Calculated properties

MgCdTe2 (P-4m2) by DFT-HSE06 => calculated bandgap 2.37 eV
LiBTe2 (I-42d) by DD-r2SCANH with spin-orbit coupling => calculated bandgap 2.08 eV
K3Ni2SbO6 (P63/mcm) by r2SCAN+U => calculated bandgap 3.34 eV
CsMg5Ge2Sb (P42/mnm) by DFT-HSE06 => calculated bandgap 0.22 eV
germanium selenide (GeSe) (Pnnm) by r2SCAN+rVV10 => calculated bandgap 0.00 eV; vs lab value: GeSe (orthorhombic, Pnma): band gap 1.1 eV (indirect)
In2Al2GeTe4 (C2) by DFT-HSE06 => calculated bandgap 1.94 eV
chalcopyrite magnesium silicon arsenide by DFT-HSE06 => calculated bandgap 1.78 eV; vs lab value: band gap 1.83 eV
KCu3Se2 (P-3m1) by DFT-HSE06 => calculated bandgap 2.06 eV
MgIn2Ga2O7 (P63mc) by DFT-HSE06 => calculated bandgap 3.46 eV
monoclinic NaSbS2 (C2/c) by DD-RSH-CAM with spin-orbit coupling => calculated bandgap 1.56 eV; vs lab value: optical gap 1.73 eV (at room temperature, by diffuse reflectance, on a powder)
MgAlGe (P4/nmm) by DFT-r2SCAN => calculated bandgap 0.00 eV
Ag2ScInTe4 (I-42m) by DFT-HSE06 => calculated bandgap 1.47 eV
Sr3PbSeS3 (Pm-3m) by DFT-HSE06 => calculated bandgap 1.99 eV
Si16BC14N (P1) by an optimally tuned hybrid => calculated bandgap 1.50 eV
Ba2Si3O6(TeO3)2 (P213) by DD-r2SCANH with spin-orbit coupling => calculated bandgap 6.31 eV
La3BeTiS7 (P63) by DFT-HSE06 => calculated bandgap 1.63 eV
orthorhombic-I zirconium dioxide (Pbca) by DFT-HSE06 => calculated bandgap 5.38 eV; vs lab value: ZrO2 (P21/c): band gap 5.5 eV
Li4Au2Te3 (P-3m1) by r2SCAN+D4 (remark: without spin-orbit coupling) => calculated bandgap 0.21 eV
CsMg6Al5Te14 (P1), start: r²SCAN by GW (G₀W₀@r2SCAN) => calculated bandgap 3.69 eV
LiGaGe2N4 (I-4) by DFT-HSE06 => calculated bandgap 3.81 eV
TaAsSe (Immm) by DFT-HSE06 => calculated bandgap 0.00 eV
ZrTaN3 (R-3) by DFT-r2SCAN => calculated bandgap 1.96 eV
SrSe2 (P63/mmc) by TASK => calculated bandgap 1.96 eV
Hf2ON2 (P1) by DFT-r2SCAN => calculated bandgap 2.35 eV